α-GaAsO4 (P3121): theory against experiment

Density: measured: 4.2 g/cm³ (hexagonal) | calculated: HSE06 4.03 g/cm³; PBE 3.936 g/cm³
Volume: measured: 13.63 Å³/atom (293 K, diffraction); 13.61 Å³/atom (173 K, diffraction) | calculated: SevenNet-0 (machine-learned potential) 14.6 Å³/atom; SevenNet-l3i5 (machine-learned potential) 14.62 Å³/atom; r2SCAN+rVV10 13.28 Å³/atom; MACE-MPA-0 (machine-learned potential) 15.14 Å³/atom; HSE06 14.31 Å³/atom; PBE 14.64 Å³/atom
Lattice constant c: measured: 11.366 Å (293 K, diffraction); 11.386 Å (experimental value quoted from Cambon et al.); 11.375 Å (α-quartz structure, 173 K, diffraction) | calculated: PBE 11.66 Å
Lattice constant a: measured: 5 Å (low quartz type); 4.997 Å (experimental value quoted from Cambon et al.); 4.993 Å (293 K, diffraction); 4.986 Å (173 K, diffraction) | calculated: PBE 5.115 Å
Formation energy: measured: -240.6 kcal/mol, or -1.739 eV/atom (formation enthalpy, 298 K) | calculated: SevenNet-0 (machine-learned potential) -1.515 eV/atom; PBE -1.47 eV/atom; HSE06 -1.579 eV/atom; MACE-MPA-0 (machine-learned potential) -1.654 eV/atom; SevenNet-l3i5 (machine-learned potential) -1.475 eV/atom